Q: What does rev-vdW-DF2 give for Mg3GeO4 (Cm)?
A: The hole mass (harmonic mean over directions) is 1.838 m_e.

Task: estimate the PBE result for orthorhombic perovskite strontium hafnate (Pnma, orthorhombic).
Answer: calculated smallest direct gap 4.317 eV
In the lab, SrHfO3 (Pnma) shows a band gap of 6.1 eV (film, spectroscopic ellipsometry).

Q: What does PET-OMat-S (machine-learned potential) give for stannic oxide (SnO2) (P6222, hexagonal) (remark: without LO-TO splitting)?
A: The highest zone-center phonon is 860 cm⁻¹.
In the lab, SnO2 (P42/mnm) shows a highest zone-centre phonon of 781 cm⁻¹ (Raman).

Task: estimate the PBEsol result for MnCu3 (Cmmm, orthorhombic) (uniaxial [010] strain of +1.5%, laterally clamped) (remark: not the ground state).
Answer: density of states within about 0.2 eV of the Fermi level 0.472 states/eV per atom, mean Fermi velocity 4.347 10⁵ m/s, spin polarisation near the Fermi level -30.55 %, largest spin moment on one atom 3.207 μB, energy relative to the unstrained cell 1.436 meV/atom and uniaxial stress, positive in tension 2.700 GPa

Q: What does PET-OMat-S (machine-learned potential) give for InGa2As2Sb (Imm2, orthorhombic) ((001) plane strained biaxially by +2%, remaining dimensions unchanged)?
A: The energy relative to the unstrained cell is 7.290 meV/atom and the mean in-plane stress, positive in tension is 2.035 GPa.

Task: estimate the r²SCAN result for CsCu2I3 (Cmcm, orthorhombic) (+1.5% equibiaxial strain in (010)).
Answer: volume 36.9 Å³ per atom
Measurements on unstrained CsCu2I3 (Cmcm) find a volume of 34.94 Å³/atom (diffraction).

Q: What does r²SCAN give for ScTiN2 (P4/mmm)?
A: The elastic Debye temperature is 945.8 K.

Task: estimate the PET-OMAD-S (machine-learned potential) result for HfAgSi2 (P4/nmm, tetragonal).
Answer: lowest optical phonon at the zone centre (negative if imaginary) 75.22 cm⁻¹

Task: estimate the PBEsol result for HfNbSi4 (F222, orthorhombic).
Answer: calculated band gap 0.00 eV

Task: estimate the r²SCAN result for In2BSb3 (P-3m1, trigonal) (-1% equibiaxial strain in (11-20)).
Answer: strain normal to the (11-20) plane 0.648 %

Q: What does r²SCAN give for L12 TiCo3 (Pm-3m, cubic) (remark: doubtful; without LO-TO splitting)?
A: The highest zone-center phonon is 303 cm⁻¹.

Task: estimate the PBEsol result for V2HfTa2C5 (Immm, orthorhombic) (-1.6% equibiaxial strain in (010)).
Answer: energy relative to the unstrained cell 14.34 meV/atom and mean in-plane stress, positive in tension -13.61 GPa

Task: estimate the PBE+U result for Cr4OF11 (C2, monoclinic).
Answer: formation energy -2.89 eV per atom

Q: What does PBEsol give for TaWTi2N4 (P3m1, trigonal)?
A: The volume is 9.9 Å³ per atom.

Task: estimate the PBE result for TaVO4 (Cmmm, orthorhombic).
Answer: density 7.255 g/cm³, mean distance to the nearest neighbour 2.003 Å, lattice constant a 6.617 Å, lattice constant b 6.743 Å, lattice constant c 3.035 Å and mean distance from the Ta site to its 6 nearest neighbours 2.006 Å

Q: What does LDA give for Ru3Ge2 (P-6m2, hexagonal)?
A: The formation energy is 0.10 eV per atom.